Calculated properties

Compound	Space group	Case	Method	Result	lab value
BaMgZrSe4	P4/nbm	+2.4% biaxial strain in the (001) plane, other dimensions held	r2SCAN	strain energy Es 6.129 meV/atom; average in-plane stress (tensile positive) 1.188 GPa	-
SrMg2As2O8	R-3	-	PBEsol	elastic Debye temperature θD 455.4 K	-
NiPdZn2As2	P-4m2	+0.75% uniaxial strain along [100]	r2SCAN	minimum optical phonon frequency ω_min at the Γ point (imaginary modes negative) 64.48 1/cm	-
Al2Si	P4/nmm	-	LAK	V/N 15.9 Å^3/atom	-
NaPH2	Imm2	-	evGW0@r2SCAN	calculated energy band gap 4.07 eV	-
Pt4Pd3Al	I4/mmm	-	PBEsol	formation energy from the elements -0.37 eV atom⁻¹	-
rock-salt CaO	Fm-3m	-1.6% biaxial strain in the (111) plane	N12	V/N 13.1 Å^3/atom	unstrained CaO (Fm-3m): volume 13.91 Å³/atom (diffraction)
Mg6Zr2NbPb3	C2/m	-	r2SCAN	average Zr-site bond length (12 nearest neighbors) 3.128 Å	-
SnO2	I4/m	on the lattice of PbO2	HSE06	calculated energy band gap 2.43 eV	SnO2 (phase not stated): band gap 3.5 eV (approximate value, undoped n-type)
Al4AsS3	I4/mmm	+2.4% uniaxial strain along [001]	r2SCAN+rVV10	V/N 17.4 Å^3/atom	-
ZnTl2SnSb4	I-42m	-	HSE06	near-Fermi-level density of states (DOS, window half-width ≈ 0.2 eV) 0.013 states/eV per atom	-
ZnPbF6	R-3	+3% uniaxial strain along [1-100]	G0W0+BSE	electron–hole binding energy of the lowest direct excitonic state 0.988 eV; n at 589 nm including e–h interaction 1.577	-